Computed values

## tetragonal GeS2 (space group I-42d)
B3LYP results
calculated energy gap: 3.75 eV
measured: GeS2 (phase not stated): band gap = 3.4 eV

## BiSbSe<sub>3</sub> (space group R3m)
LDA (VWN) results
calculated energy gap: 0.00 eV

## ordered IrPtGe<sub>0.5</sub>Si<sub>0.5</sub> (space group P3m1)
DFT (r2SCAN) results
calculated energy gap: 0.00 eV

## SSeW, freestanding sheet, +1% in-plane biaxial strain
DFT (r2SCAN) results
calculated energy gap: 1.55 eV

## SiPI (space group Ima2)
DFT (LDA) results
remark: doubtful: the gap is so narrow that the bands may be crossed or inverted
calculated energy gap: 0.12 eV

## Cs2BrI (space group P4/mmm), -1.5% biaxial strain in the (001) plane, other dimensions held
DFT (LDA) results
calculated energy gap: 3.35 eV

## ordered CdS<sub>0.25</sub>Se<sub>0.5</sub>Te<sub>0.25</sub> (space group P3m1), P3m1-type order, 30% pairs of dissimilar atoms
DFT-PBEsol results
calculated energy gap: 0.00 eV

## ordered Si<sub>0.5</sub>Ge<sub>0.5</sub> (space group R-3m), +1% equibiaxial strain in (0001)
GW (G₀W₀@PBEsol) results
calculated energy gap: 0.89 eV
measured: Si0.5Ge0.5 (alloy, amorphous): optical gap = 1.43 eV (film, hydrogenated a-Si,Ge:H, about 50 at.% Ge, magnetron sputtered, Tauc plot)

## TiWZn<sub>6</sub> (space group P4/mmm), under biaxial strain of +3% in the (001) plane, other dimensions fixed
DFT (LDA) results
calculated energy gap: 0.00 eV

## O<sub>5</sub>Pb<sub>2</sub>Sb<sub>2</sub> (space group P-3m1)
rev-vdW-DF2 results
calculated energy gap: 0.00 eV

## ordered MoS<sub>0.5</sub>Se<sub>1.5</sub>, freestanding sheet, uniaxially strained by +3% along a shortest lattice vector
HSE06@PBE results
calculated energy gap: 2.01 eV

## O<sub>5</sub>Pb<sub>3</sub>Zr (space group I4/mcm)
PBE0@PBE results
calculated energy gap: 3.25 eV

## ordered Zr<sub>0.5</sub>Ti<sub>0.5</sub>GeS<sub>4</sub> (space group Immm)
DFT (r2SCAN) results
calculated energy gap: 0.00 eV

## Bi<sub>3</sub>SbY<sub>4</sub> (space group Pm-3m), +4.5% shear deformation between [110] and [001]
DFT (LDA) results
calculated energy gap: 0.00 eV

## BiLi<sub>2</sub>NbO<sub>6</sub> (space group R-3), under biaxial strain of -3% in the (11-20) plane, other dimensions fixed
HSE06@PBE results
calculated energy gap: 3.39 eV

## AlO<sub>3</sub>V (space group R-3), -1.5% equibiaxial strain in (0001)
optB86b-vdW results
calculated energy gap: 0.00 eV

## cobalt (space group I4/mmm)
PBEsol+SOC results
calculated energy gap: 0.00 eV
measured: Co (P63/mmc): band gap = 0 eV (a metal, no gap)

## GeN<sub>4</sub>Si<sub>2</sub>Zn (space group I-4), [001] axis strained uniaxially by -1%
DFT-PBEsol results
calculated energy gap: 0.00 eV

## Pb2ZrTiO6 (space group I4mm), +1.5% uniaxial strain along [001]
hybrid DFT (HSE06) results
calculated energy gap: 3.65 eV

## AlBN<sub>2</sub> (space group Amm2), at p = 2 GPa
DFT (LDA) results
calculated energy gap: 2.04 eV

## Li3As (space group Fm-3m)
revPBE+D3(BJ) results
calculated energy gap: 1.35 eV

## Al<sub>4</sub>Mo<sub>3</sub>Ti<sub>3</sub> (space group Amm2), +2.25% shear deformation between [001] and [100]
DFT (r2SCAN) results
calculated energy gap: 0.00 eV

## lithium orthotitanate (space group Cmcm), [001] axis strained uniaxially by +0.5%
HSE03 results
calculated energy gap: 6.06 eV

## B<sub>3</sub>N<sub>4</sub>Sb (space group P-6m2)
DFT (r2SCAN) results
calculated energy gap: 0.00 eV

## AgTa<sub>2</sub> (space group Cmmm)
vdW-DF results
calculated energy gap: 0.00 eV

## ordered HgS<sub>0.5</sub>Te<sub>0.5</sub> (space group R3m), [11-20] axis strained uniaxially by +1.5%
DFT-PBEsol results
calculated energy gap: 0.00 eV

## rocksalt lead selenide (space group Fm-3m), +1.6% axial strain along [110] at fixed cross-section
mBJ results
calculated energy gap: 0.84 eV
measured: unstrained PbSe (cubic, Fm-3m): band gap = 0.28 eV

## BrCl<sub>2</sub>Na<sub>3</sub> (space group P-6m2)
HSE06+D3(BJ) results
calculated energy gap: 5.22 eV

## B<sub>3</sub>Ca<sub>3</sub>LiMgN<sub>6</sub> (space group R-3m), under biaxial strain of +3.6% in the (0001) plane, other dimensions fixed
DFT (LDA) results
calculated energy gap: 1.81 eV

## S<sub>5</sub>Sn<sub>4</sub>Zn (space group I4/mmm)
r²SCAN+rVV10 results
remark: doubtful: the gap is so narrow that the bands may be crossed or inverted
calculated energy gap: 0.14 eV

## Pt<sub>3</sub>RuSi<sub>4</sub>Zr<sub>4</sub> (space group Pm), [010] axis strained uniaxially by +2%
revPBE results
calculated energy gap: 0.00 eV

## ordered Mg<sub>0.5</sub>Zn<sub>0.5</sub>Sc<sub>2</sub>O<sub>4</sub> (space group F-43m), [001] axis strained uniaxially by +2.4%
PBE0 results
calculated energy gap: 6.06 eV